First-principles data

| Crystal | Symmetry | System | Method | Remark | Result | experiment |
|---|---|---|---|---|---|---|
| fcc Au | - | under uniaxial strain of -3% in the [001] direction | GGA-PBEsol | doubtful: the k-mesh, or the interpolation on it, may be too coarse | V/N 17 Å3/atom | unstrained Au (Fm-3m): volume 16.96 Å³/atom (diffraction) |
| RbKAuAs | Ama2 | - | PET-OMAD-S (machine-learned potential) | - | formation energy from the elements -0.5 eV/atom | - |